Computed values

| Crystal | Space group | System | Method | Remark | ω_max(Γ) [cm^-1] | measured |
|---|---|---|---|---|---|---|
| monoclinic In2O3 | C2/m | under uniaxial strain of +3% in the [100] direction, other dimensions fixed | PET-OMAD-S (machine-learned potential) | without LO-TO splitting | 578 | In2O3 (Ia-3): highest zone-centre phonon = 636 cm⁻¹ (at 10 K, by Raman spectroscopy, on a single crystal) |
| tetragonal Co2YSiSb | I4mm | - | DFT (PBEsol) | without LO-TO splitting | 399 | - |
| orthorhombic PtV | Cmmm | - | hybrid DFT (HSE06) | without LO-TO splitting | 322 | - |
| cubic Ag3PS4 | P-43m | +1% (111) biaxial strain | DFT (PBEsol) | without LO-TO splitting | 460 | - |
| hexagonal Ni5Pt | P-6m2 | ε_biax = +1.5% in the (0001) plane, all other strains zero | hybrid DFT (HSE06) | doubtful; without LO-TO splitting | 257 | - |
| orthorhombic perovskite ScLaO3 | - | - | DFT (r2SCAN) | without LO-TO splitting | 669 | - |
| CdSrICl3 | R3m | - | DFT (PBEsol) | without LO-TO splitting | 218 | - |
| tetragonal BiSeO | I4/mmm | - | DFT (r2SCAN) | without LO-TO splitting | 399 | - |